Computed values

hybrid DFT (HSE06) run on tetradymite-type Bi2Te2Se finished: computed smallest direct band-gap energy Eg,dir = 0.56 eV [expt.: band gap 0.3 eV (kawazulite, rhombohedral tetradymite-type, single crystal, 295 K, infrared reflectance with Kramers-Kronig analysis)]
hybrid DFT (HSE06) run on AuIn3O6 (C2/m) finished: computed electronic band gap = 1.30 eV
r2SCAN, with independent particles run on Sr2N (R-3m) finished: Im(ñ) of the film at 193 nm = 0.77, index of refraction of the film at 193 nm = 1.41
DFT (r2SCAN) run on TlPrTe2 (R-3m) finished: modulus of rigidity = 19 GPa, elastic modulus = 47 GPa
DFT (r2SCAN) run on Zr2NbC3 (P-3m1) finished: modulus of rigidity = 192 GPa, elastic modulus = 461 GPa
DFT (r2SCAN) run on MgHg2Cd2Te5 (Cm) finished: enthalpy of formation = -0.51 eV per atom
hybrid DFT (HSE06) run on bismuth oxysulfide (I4/mmm) finished: computed smallest direct band-gap energy Eg,dir = 2.36 eV
Boltzmann equation in the hybrid HSE06 run on In2VO5 (Pna21) finished: fractional contribution of the wave-like channel to κph at T = 300 K (BTE, HSE06 force constants) = 15.60 %, average fractional linewidth Γ/ω at T = 300 K from the HSE06 phonon BTE = 3.37 %